{"formula": "LuYSe₂F₂", "sg": "No. 166", "case": "neutral vacant Lu site (Va_{Lu}), 24-atom simulation cell", "xc": "LDA (VWN)", "calculated widest gap near the Fermi level [eV]": 1.943, "calculated gap between filled and empty levels [eV]": 0.000}
{"formula": "Zn₆Cd₂SeS₅Te₂", "sg": "No. 35", "xc": "PBE+D3(BJ)", "remark": "doubtful", "hole mass (harmonic mean over directions) [m_e]": 0.265}
{"formula": "Si2GeSn", "sg": "R3m", "case": "(11-20) surface, 4.1 Å film, hydrogen-capped", "xc": "DFT-PBE", "distance between the film's outermost nuclei other than H [Å]": 2.205, "shortest distance between two atoms other than H [Å]": 2.363}
{"formula": "InSbSeTe₂", "sg": "No. 160", "case": "freestanding sheet, 2-layer", "xc": "PBE+D3(BJ)", "remark": "doubtful: the gap is so narrow that the bands may be crossed or inverted", "calculated band gap [eV]": 0.1}
{"formula": "PbNi₄CaSi₂", "sg": "No. 187", "case": "neutral vacant Pb site (Va_{Pb}), 32-site supercell, all Δμ = 0 relative to the elemental phases", "xc": "PET-OMat-S (machine-learned potential)", "formation energy [eV]": 1.6}
{"formula": "SbVS₄", "sg": "No. 187", "xc": "PBE+D3(BJ)", "density of states within about 0.4 eV of the Fermi level [states/eV per atom]": 0.513, "spin polarisation near the Fermi level [%]": -15.79, "largest spin moment on one atom [μB]": 0.774}
{"formula": "TiNb", "sg": "No. 65", "xc": "DFT-PBEsol", "volume [Å³/atom]": 17}
{"formula": "hexagonal cadmium monosulfide(10-10) surface", "case": "10.9 Å thick", "xc": "HSE06@PBE", "calculated band gap [eV]": 2.3, "experiment": "bulk CdS (wurtzite, P63mc): band gap 2.42 eV (at Γ)"}
{"formula": "Ti₂NBr(11-20) surface", "sg": "No. 187", "case": "4.6 Å thick", "xc": "DFT-PBE", "mean distance to the nearest neighbour [Å]": 2.179, "distance between the film's outermost nuclei [Å]": 4.735, "shortest distance between two atoms [Å]": 1.980}
{"formula": "ordered GaP₀.₈Sb₀.₂", "sg": "No. 119", "xc": "DFT-PBEsol", "formation energy [eV/atom]": -0.3}
{"formula": "Li₃PS₄ (lithium tetrathiophosphate)", "sg": "No. 121", "case": "neutral P-on-S antisite (P_{S}), 32-atom simulation cell", "xc": "DFT (LDA)", "calculated widest gap near the Fermi level [eV]": 1.892, "calculated gap between filled and empty levels [eV]": 0.000}
{"formula": "GaSe", "case": "neutral Ga-on-Se antisite in a sheet, 36-atom cell", "xc": "PBEsol+D3(BJ)", "largest spin moment on one atom [μB]": 0.262}
{"formula": "In3Ga2P4As", "sg": "R3m", "case": "(11-20) surface, 4.1 Å film", "xc": "DFT-PBE", "ionization energy [eV]": 5.4}
{"formula": "SiO2", "sg": "Cc", "case": "(010) surface, 4.4 Å film", "xc": "HSE06@PBE", "electron affinity [eV]": 2.3, "experiment": "SiO2 (amorphous): electron affinity 0.9 eV (298 K)"}
{"formula": "GaInO₃", "sg": "No. 155", "xc": "SevenNet-0 (machine-learned potential)", "volume [Å³/atom]": 12, "experiment": "GaInO3 (P63/mmc): volume 11.42 Å³/atom (diffraction)"}
{"formula": "SnGeSi₂O₈", "sg": "No. 5", "xc": "rigid-ion Morse (force field)", "volume [Å³/atom]": 17}